DFT results

PbSi4CGe4 in R3m, at 4 GPa by rev-vdW-DF2 → volume 19.6 Å³/atom
NbW2S5Se, 2D sheet, -3% uniaxial strain along the shortest lattice vector by DFT (PBE) → transverse strain in the plane 0.667 %
ordered BaZr0.5Hf0.5O3 in P4/mmm, No. 123, keeping the Pb2ZrHfO6 lattice by HSEsol → calculated band gap 4.78 eV
HfVSe2Te2, sheet by DFT (r2SCAN) → net magnetic moment 0.25 μB/atom
MnAu2 in I4/mmm, No. 139, +3% isotropic strain within the (001) plane by DFT (PBEsol) → lattice constant a 3.445 Å, density 14.92 g/cm³, mean distance to the nearest neighbour 2.763 Å, shortest distance from Mn to its first shell of neighbours 2.796 Å, strain normal to the (001) plane -3.230 %; vs measured: unstrained MnAu2 (body-centred tetragonal, I4/mmm): a = 3.363 Å (powder, Debye-Scherrer X-ray diffraction), density = 15.33 g/cm³ (powder, Debye-Scherrer X-ray diffraction)
TiAgAl2 in P4/mmm, No. 123, under an applied pressure of 6 GPa by EAM (force field) (remark: doubtful: it relaxed to a cell whose proportions differ from the given one's by over 8%) → lowest optical phonon at the zone centre (negative if imaginary) 137.0 cm⁻¹
Sb2O3 in Pccn, -0.5% biaxial strain in the (010) plane by DFT (PBEsol) → lattice constant a 4.905 Å, lattice constant b 12.35 Å, lattice constant c 5.381 Å, density 5.940 g/cm³, mean distance to the nearest neighbour 2.021 Å, shortest distance from Sb to its first shell of neighbours 2.009 Å; vs measured: Sb2O3 (beta, orthorhombic valentinite, Pccn): a = 4.891, b = 12.43, c = 5.406 Å (20 K, powder neutron diffraction, on the paper's own axes); unstrained Sb2O3 (valentinite, Pccn): density = 5.76 g/cm³ (298 K)
TiO2 in P3_121, No. 152, uniaxial ε_[0001] = +1%, ε_⊥ = 0 by DFT (LDA) (remark: doubtful) → mean electron effective mass 1.15 m_e; vs measured: unstrained TiO2 (anatase, I41/amd): electron mass = 1 m_e (approximate)
PbCl2-type SnCl2 by PBE0@PBE → calculated smallest direct gap 4.970 eV; vs measured: band gap = 3.9 eV (300 K, diffuse reflectance)
SiO2 in P6_322, No. 182, +1.2% isotropic strain within the (10-10) plane by non-SCC DFTB (tight binding) → volume 15.1 Å³/atom; vs measured: unstrained SiO2 (P3221): volume = 12.55 Å³/atom (diffraction)
NbMoTe4 in P21/m by rVV10 → volume 27.1 Å³/atom
Rb3ZnCl5 in I4/mcm, No. 140 by DFT (PBEsol) → mean electron effective mass 0.42 m_e